First-principles data

mBJ run on In5AlN6 (P-4m2) finished: computed smallest direct gap = 0.951 eV
PBEsol0 run on SnGe3S2Se2 (Pm) finished: computed smallest direct gap = 2.176 eV
HSEsol run on tetragonal BaTiO3 (P4mm), +2.4% uniaxial strain along [110], other dimensions held finished: computed smallest direct gap = 3.465 eV; vs experiment: unstrained BaTiO3 (tetragonal, P4mm): smallest direct gap 3.13 eV (single crystal, 298 K, from k^2 extrapolation, optical absorption edge)
HSE06@PBE run on potassium germanium iodide (Pm-3m) finished: computed smallest direct gap = 0.692 eV
HSE06 run on GaAl3P3As (Pmm2), in the unit cell of InAl3P3As finished: computed smallest direct gap = 2.331 eV
PBE+D3(BJ) run on Se (P3121), +1.5% biaxial strain in the (0001) plane finished: computed smallest direct gap = 0.684 eV; vs experiment: unstrained Se (P3221): smallest direct gap 1.95 eV (at an unstated temperature)
PBE run on Ga6P5As (P3m1), biaxially strained by +2% in the (0001) plane, cell otherwise fixed finished: computed smallest direct gap = 0.705 eV
r2SCAN run on HfSSe (R3m), uniaxial strain ∥ [1-100]: +2.4% finished: computed smallest direct gap = 1.255 eV
HSE06 run on Sn4GeSi3 (Pmm2), (010) biaxial strain, ε = -2.4% (remark: doubtful: the step to a band edge, which was taken from another method's bands, may not hold here) finished: computed smallest direct gap = 0.246 eV
PBE0@PBE run on CdSn2O5 (Cmcm), in the unit cell of ZnSn2O5 finished: computed smallest direct gap = 3.088 eV
HSE06 run on InGa2PAs2 (P3m1) finished: computed smallest direct gap = 0.563 eV
HSE06@PBE run on CuAu-ordered GaAlAs2 (P-4m2) finished: computed smallest direct gap = 1.969 eV